1. VRe (space group P2₁/m, #11): DFT (LDA) (remark: doubtful: it includes the strain energy of another functional's geometry) total energy with respect to the Imma structure 54.80 meV/atom
2. CuNiSbS3 (space group P212121), +1% biaxial strain in the (001) plane, other dimensions held: DFT-PBEsol (remark: doubtful: the gap is so narrow that the bands may be inverted) conduction-band effective mass 0.41 m_e
3. CaCuO2 (space group P21/m), at 2 GPa: PBEsol+DMFT largest screened d-shell local moment in the paramagnetic phase 0.846 μB, max. instantaneous d moment 0.937 μB
4. CdAg₃ (space group Pm3̄m, #221): SOGGA average DOS within approximately ±0.2 eV of the Fermi level 0.263 states/eV per atom, Fermi velocity averaged over the Fermi surface 12.79 10⁵ m/s
5. ordered In₀.₅Al₀.₅Ni (space group P4/mmm, #123): DFT (r2SCAN) density 8.014 g/cm^3, average distance from each atom to its closest neighbor 2.537 Å, lattice parameter a 2.928 Å, mean bond length between the In site and its 14 nearest neighbours 2.844 Å
6. Ca₂Lu₃ScO₈ (space group Cm, #8): DFT-PBEsol formation energy -3.42 eV atom⁻¹
7. Mn₃NbZn₈ (space group P3m1, #156): DFT (r2SCAN) lattice parameter a 4.985 Å, c-axis length 8.133 Å, density 7.406 g/cm^3, average distance from each atom to its closest neighbor 2.586 Å, shortest bond length from Mn to its first coordination sphere 2.834 Å, distance from Mn to its farthest first-shell neighbor 3.118 Å
8. UIr3B2 (space group P6/mmm), +1% uniaxial strain along [0001]: OFR2 mean atomic volume 13.5 Å³/atom [measured: unstrained UIr3B2 (P6/mmm): volume = 13.24 Å³/atom (diffraction)]
9. Po (space group P3221): DFT (r2SCAN) (remark: without LO-TO splitting) ω_max(Γ) 98 cm-1
10. CuAl2-type Cr₂B, (001) biaxial strain, ε = -1%: r²SCAN+rVV10 mean atomic volume 9.1 Å³/atom [measured: unstrained Cr2B (I4/mcm): volume = 9.67 Å³/atom (diffraction)]
11. LuFeNO (space group P4/mmm, #123), parallel spins: DFT (LDA) average DOS within approximately ±0.4 eV of the Fermi level 0.665 states/eV per atom, electron spin polarization in an energy window around EF -72.28 %, maximum site-projected spin moment 3.257 μB
12. LiO₂I (space group C2/c, #15): DFT-PBEsol frequency of the lowest Γ-point optical mode (negative values denote imaginary frequencies) -135.1 cm-1, onset of the high-absorption region (α ≥ 10/μm) 1.712 eV, reflectance R at λ = 589 nm 35.50 %, index of refraction n for 589 nm light 3.556, absorption index k at 589 nm 1.137, index of refraction n for 193 nm light 1.461
13. Ba2ScAl3O8 (space group P3): hybrid DFT (HSE06) density 3.970 g/cm^3, average distance from each atom to its closest neighbor 1.920 Å, lattice parameter a 5.319 Å, c-axis length 9.022 Å, mean bond length between the Sc site and its 4 nearest neighbours 1.948 Å
14. Cs₂K₂Mg₄Sb₃As (space group I4mm, #107): DFT-PBEsol formation energy -0.61 eV atom⁻¹
15. MgVO₃ (space group R3̄, #148), magnetic moments reversed on every other (101̄0) plane: r²SCAN-L (remark: doubtful: it includes the strain energy of another functional's geometry) energy relative to the ferromagnetically initialized configuration -68.21 meV per V atom
16. AgBC₄N₄ (space group P4̄3m, #215): PET-OMat-S (machine-learned potential) mean atomic volume 19.2 Å³/atom
17. Sc₄CdCu₂Zn (space group R3̄m, #166): r²SCAN+SOC average DOS within approximately ±0.2 eV of the Fermi level 0.714 states/eV per atom
18. Ta₂Nb₃Pt (space group Cmmm, #65): DFT-PBEsol formation energy -0.23 eV atom⁻¹
19. Hf₃ZrSb₂As₂ (space group P3̄m1, #164), (101̄0) biaxial strain, ε = +3%: DFT-PBEsol E_strained − E_unstrained 21.07 meV/atom, average of the two in-plane principal stresses (tension taken as positive) 5.369 GPa
20. Sr₂IrPt₃Al₄ (space group P4̄m2, #115): DFT (r2SCAN) elastic modulus C33 149.9 GPa, elastic modulus C44 48.84 GPa, Hill-averaged Poisson ratio 0.328, polycrystalline P-wave velocity 4.303 km/s, isotropic aggregate VS 2.176 km/s, Debye temperature from elastic constants 270.3 K
21. Co₃Zn₄ (space group R3̄m, #166): WC electron spin polarization in an energy window around EF -55.43 %, maximum site-projected spin moment 1.720 μB
22. TiZnSn (space group P6₃/mmc, #194): hybrid DFT (HSE06) formation energy -0.13 eV atom⁻¹
23. IrGe₄ (space group P3₁21, #152), (0001) biaxial strain, ε = -3%: PET-OMat-S (machine-learned potential) mean atomic volume 17.3 Å³/atom
24. BeHg2ZnTe4 (space group P-4m2): MGGAC mh* (harmonic average over directions) 0.254 m_e